AgCrF7 (P21/c) by r2SCAN+U+rVV10 (remark: the magnetic order is undecided) → net magnetic moment μ 0.00 μB/atom
BaCo2SnN2 (#14) by r2SCAN → average volume per atom 18.1 Å³/atom
Ti2V3H (#119) by r2SCAN → average volume per atom 13.1 Å³/atom
Sc3ZrRu2CuCd (#12) by r2SCAN+rVV10 → shear elastic modulus 50.3 GPa, Young's modulus E 133 GPa
Mo5P3 (Amm2) by r2SCAN+rVV10 → volumetric mass density 8.03 g/cm³, formation energy ΔE_cp relative to the most competing phases 264 meV atom⁻¹, cohesive energy per atom 5.37 eV per atom, total DOS at the Fermi energy 0.54 per eV per atom
CaMnTiN3 (#12) by r2SCAN+U → formation enthalpy -1.11 eV per atom
V3O5 (C2/c) by r2SCAN+U → formation enthalpy -2.41 eV per atom; vs measured: V3O5 (P2/c): formation enthalpy -1933 kJ/mol (298 K)
columbite-type CdV2O6 by G₀W₀@r2SCAN, before the exciton → theoretical G₀W₀ quasiparticle gap (excitonic effects neglected) 3.69 eV
Sc2Te2S (#15) by r2SCAN+rVV10 → volumetric mass density 4.73 g/cm³, formation energy ΔE_cp relative to the most competing phases 17 meV atom⁻¹, cohesive energy per atom 4.98 eV per atom
GeSi3 (P-4m2) by r2SCAN → volumetric mass density 3.14 g/cm³, formation energy ΔE_cp relative to the most competing phases 8 meV atom⁻¹, cohesive energy per atom 4.46 eV per atom
TiMnP (#62) by r2SCAN → net magnetic moment μ 0.67 μB/atom
MgV6O15 (#8), (20-1) face by r2SCAN → surface formation energy 0.47 J/m²
CdPbAs8 (#2) by r2SCAN+rVV10 → average volume per atom 26.0 Å³/atom
Ca2Fe3RhAs4 (#132), double counting: fixed, bands: r2scan, kelvin: 600 by r2SCAN+DMFT at 600 K with a fixed double counting, paramagnetic → energy gap from paramagnetic DMFT 0.0 eV, mass renormalisation factor within DMFT 1.34, DMFT electronic specific heat coefficient per formula unit 12.1 mJ/(mol K²), maximum persistent local magnetic moment along one axis in the paramagnetic state (DMFT) 0.29 Bohr magnetons, largest instantaneous local magnetic moment along one axis from DMFT 1.76 Bohr magnetons
YW4B (P6/mmm) by r2SCAN → formation enthalpy 0.14 eV per atom
MnVSe3F (#8) by r2SCAN+rVV10 (remark: the magnetic order is undecided) → largest local moment 4.04 Bohr magnetons, μ_0M_s 0.50 T, Fermi-level spin polarization magnitude 93 %, ferromagnetic stabilization energy relative to the lowest competing magnetic order -1 meV per magnetic atom
ScGa3N4 (#31), NSP calculation by r2SCAN → average volume per atom 11.5 Å³/atom
L21 Co2MnSi by r2SCAN → average volume per atom 10.9 Å³/atom; vs measured: volume 11.09 Å³/atom (diffraction)
Hf2PNSe (#11) by r2SCAN+rVV10 → volumetric mass density 8.72 g/cm³, formation energy ΔE_cp relative to the most competing phases 117 meV atom⁻¹, cohesive energy per atom 6.42 eV per atom, total DOS at the Fermi energy 0.10 per eV per atom
DyLu2Co9 (#166) by r2SCAN (remark: 4f moments left out) → FM stabilisation energy with both spin configurations on a common structure 70.8 meV per magnetic atom, change in ferromagnetic stabilization energy per 1% increase in volume -0.11 meV per magnetic atom, local moment size ratio m_FM/m_AFM 1.06, excess volume ΔV/V of the FM configuration over the antiparallel configuration -0.07 %
SrMn2As2 (#164) by UppASD on a fit to orders in HSE06 → Néel temperature used in the spin-dynamics simulation 356 K, f_max of the magnon dispersion at 300 K 12.5 THz, spectral width of the highest-frequency magnon peak at 300 K 4.0 THz
ZnCo2S4 (Fd-3m) by r2SCAN → compression modulus 117 GPa
Mn3B4 (#71), (015) face by r2SCAN → surface formation energy 2.49 J/m²
Ba2Al2Se5 (#15) by r2SCAN → average volume per atom 30.7 Å³/atom
BiGeS4 (P21/c) by r2SCAN+rVV10 → formation enthalpy -0.24 eV per atom
BaSbS2F (#62), light: 638, lifetime: 1, gap: HSE06, bands: semilocal, shift: 0.8 by AMSET (on r2SCAN's bands) (remark: with an input set by hand) → electron mobility in the cell 79.5 cm² V⁻¹ s⁻¹, hole mobility in the cell 22.3 cm² V⁻¹ s⁻¹
chalcopyrite CuAlSe2 by AFQMC on cohesion (against r2SCAN) → cohesive energy correction ΔE_coh from AFQMC 0.04 eV per atom
VCrMn4Co6B6 (#6), (201) face by r2SCAN → surface formation energy 2.81 J/m²
As2Se3 (#166) by r2SCAN+rVV10 → formation enthalpy -0.10 eV per atom; vs measured: As2Se3 (P21/c): formation enthalpy -85.9 kJ/mol, or -0.178 eV per atom (at 298 K, by fluorine combustion calorimetry)
NaAgSc2Se4 (#166) by HSE06 → theoretical min. direct gap 2.77 eV
BaHfWO6 (#7) by r2SCAN → average volume per atom 15.8 Å³/atom
Ni2SbTe (#187) by derived from a Pourbaix diagram (r2SCAN, with tabulated energies of ions and oxides) → max. ΔG_pbx per Ni atom (pH 14, −0.2 to 0.2 V) 0.20 eV